| Formula | Space group | Case | Method | Remark | Result | expt. |
|---|---|---|---|---|---|---|
| lanthanum copper oxyselenide | P4/nmm | fixed LaCuOTe cell | PET-OMAD-S+D3(BJ) (machine-learned potential) | doubtful: it relaxed to a cell whose proportions differ from the given one's by over 8% | softest optical mode frequency at q = 0 (negative if unstable) -30.21 cm^-1 | - |
| Mg₂PbSi | P6₃/mmc | - | PBEsol | - | average volume per atom 24 A^3/atom | - |
| HfMoPb₂S₄ | P6̄m2 | ε_[11̄00] = +4.5%, uniaxial | rev-vdW-DF2 | - | unit-cell edge length a 3.489 angstrom; lattice parameter c 17.94 angstrom; volumetric mass density 7.374 g/cm3; mean nearest-neighbor separation 2.571 angstrom; min. Hf–1NN distance 2.536 angstrom; longest center-to-vertex distance in the Hf coordination polyhedron 2.559 angstrom | - |
| KTlCl₂ | P3̄m1 | - | PBEsol | - | calculated smallest direct gap 3.534 eV | - |
| Pb₂SeCTe₅ | P3m1 | - | rVV10 | doubtful: the result may have an error that comes from the set-up or the analysis | mean first-shell distance at the Pb site 3.227 angstrom | - |
| In₃GaSe₂S₂ | P3m1 | -3% (0001) biaxial strain | GW (G0W0 from PBE) | - | calculated band gap 1.9 eV | - |
| NbMoRu₂ | P4/mmm | +1.5% (100) biaxial strain | PET-OMAD-S (machine-learned potential) | - | average volume per atom 15 A^3/atom | - |
| RbNaH₂O₂ | Pm | - | GW (G0W0 from PBE) | - | calculated band gap 5.3 eV | - |
| MnFe4Co3 | Cmm2 | +0.75% biaxial strain in the (001) plane | PBE | - | unit-cell edge length a 2.832 angstrom; lattice constant b 4.065 angstrom; lattice parameter c 16.00 angstrom; volumetric mass density 8.207 g/cm3; mean nearest-neighbor separation 2.445 angstrom; min. Fe–1NN distance 2.443 angstrom | - |
| Eu2GaAl3 | R-3m | - | PBE | - | calculated band gap 0.0 eV | - |
| r-boron nitride | R3m | - | rev-vdW-DF2 | - | average volume per atom 9 A^3/atom | BN (F-43m): volume = 5.91 Å³/atom (diffraction) |
| Sc6BSnSi | P-6 | - | PET-OMat-S (machine-learned potential) | - | elastic stiffness constant C44 58.92 GPa | - |
| ZrSi₂O₆ | C222 | [001]–[100] shear strain: +3% | PBE0@PBE | - | calculated band gap 7.5 eV | - |
| RuCuAl₂ | P4/mmm | -1% (100) biaxial strain | PBE | - | softest optical mode frequency at q = 0 (negative if unstable) 138.6 cm^-1 | - |
| Be₄HfTi₃Si₄ | P2/m | - | PBEsol | - | average volume per atom 13 A^3/atom | - |
| Hf₃ZrC₂N₂ | C2/m | - | LDA (VWN) | - | calculated band gap 0.0 eV | - |